Calculated properties

According to DFT-r2SCAN, cubic InBSeF$_4$ (F$\bar{4}$3m, no. 216) has an energy of formation of -2.09 eV per atom.

According to DFT-PBEsol, Ta2C (Fd-3m) has an energy of formation of -0.51 eV per atom. In the lab, Ta2C (P-3m1) shows a formation enthalpy of -202.92 kJ/mol (298 K).

According to SevenNet-0 (machine-learned potential), orthorhombic TiAl$_2$BaO$_6$ (Imm2, no. 44) has an energy of formation of -2.80 eV per atom.

According to SevenNet-0+D3(BJ) (machine-learned potential), monoclinic GeSiN$_2$O (Cc, no. 9) has an energy of formation of -1.20 eV per atom.

According to DFT (LDA), Ga2SeS (Cm) (remark: doubtful: it includes the strain energy of another functional's geometry) has an energy of formation of -0.62 eV per atom.

According to MACE-MPA-0 (machine-learned potential), orthorhombic Sr$_3$P$_4$ (Fdd2, no. 43) has an energy of formation of -0.94 eV per atom.

At the DFT (LDA) level, CdSn3Mg2O6 (P4mm) (remark: doubtful: it includes the strain energy of another functional's geometry) shows an energy of formation of -1.54 eV per atom.

According to DFT-PBE, monoclinic Co$_4$BaAs$_6$ (C2/c, no. 15) has an energy of formation of -0.24 eV per atom.

At the DFT-PBE level, rhombohedral ordered AlAs$_{0.5}$P$_{0.5}$ (R3m, no. 160) shows an energy of formation of -0.55 eV per atom.

According to PET-OMat-S+D3(BJ) (machine-learned potential), rhombohedral BiSbTe$_3$ (R3m, no. 160) has an energy of formation of -0.17 eV per atom.

According to DFT-PBE, cubic BaSeO$_4$ (F$\bar{4}$3m, no. 216) has an energy of formation of -1.50 eV per atom. When BaSeO4 (Pnma) is measured, the formation enthalpy is -1150 kJ/mol, or -1.98 eV per atom.

According to DFT-PBE, trigonal GaIn$_2$P$_2$As (P3m1, no. 156) has an energy of formation of -0.28 eV per atom.

At the DFT (LDA) level, monoclinic SnGaScMgN$_4$ (Pm, no. 6) shows an energy of formation of -0.95 eV per atom.

According to DFT-PBEsol, monoclinic ordered AlSe$_{0.25}$S$_{0.75}$ (Pm, no. 6) has an energy of formation of -0.76 eV per atom.

According to SevenNet-0 (machine-learned potential), orthorhombic RuZrSrBaO$_6$ (Pmmm, no. 47) has an energy of formation of -2.50 eV per atom.

According to DFT-PBE, rutile GeO$_2$ (remark: doubtful: it includes the strain energy of another functional's geometry) has an energy of formation of -1.59 eV per atom. Experiment gives it a formation enthalpy of -580.1 kJ/mol (298.15 K).

At the DFT-PBE level, tetragonal Hg$_2$Sc$_3$La$_3$C$_2$ (P$\bar{4}$m2, no. 115) (remark: doubtful: it includes the strain energy of another functional's geometry) shows an energy of formation of -0.32 eV per atom.

At the DFT-PBEsol level, trigonal NiPtCo (P3m1, no. 156) shows an energy of formation of 0.02 eV per atom.

According to DFT (LDA), BeGeAs2 (R3m) has an energy of formation of -0.12 eV per atom.

At the DFT-PBEsol level, Ga3Al2P5 (R3m) shows an energy of formation of -0.48 eV per atom.

At the SevenNet-l3i5+D3(BJ) (machine-learned potential) level, BaCaHf2O6 (P4/mmm, no. 123) shows an energy of formation of -3.41 eV per atom.

According to DFT-PBE, tetragonal AlYO$_3$ (I4/mcm, no. 140) has an energy of formation of -3.29 eV per atom. In experiments on AlYO3 (perovskite, Pnma), the formation enthalpy is -1813.4 kJ/mol (298 K).

At the DFT-PBE level, NiAl (P-6m2) shows an energy of formation of -0.47 eV per atom. In experiments on NiAl (CsCl type, Pm-3m), the formation enthalpy is -28.3 kcal/mol, or -0.614 eV/atom (298 K).

At the PET-OMat-S (machine-learned potential) level, rhombohedral ZnBe$_3$S$_3$Se (R3m, no. 160) shows an energy of formation of -0.89 eV per atom.

According to PBE+U, monoclinic Mn$_2$Cs$_2$O$_3$ (P2$_1$/c, no. 14) has an energy of formation of -1.62 eV per atom.

At the DFT (LDA) level, HfMoCAs (P3m1) shows an energy of formation of -0.39 eV per atom.

According to DFT-r2SCAN, monoclinic InSc$_4$YN$_6$ (Cm, no. 8) has an energy of formation of -1.76 eV per atom.

At the DFT-PBEsol level, rhombohedral GaBP$_2$ (R3m, no. 160) shows an energy of formation of -0.16 eV per atom.

At the DFT-PBE level, SrSc2Si2 (P4mm) shows an energy of formation of -0.32 eV per atom.

At the MACE-MPA-0 (machine-learned potential) level, lithium formate monohydrate (LiCH$_3$O$_3$) (remark: doubtful: it includes the strain energy of another functional's geometry) shows an energy of formation of -1.39 eV per atom.

According to DFT-PBEsol, ErHf (P-6m2) has an energy of formation of 0.12 eV per atom.

According to DFT-PBE, orthorhombic Ni$_7$Tm$_2$AsP$_3$ (Pmn2$_1$, no. 31) has an energy of formation of -0.82 eV per atom.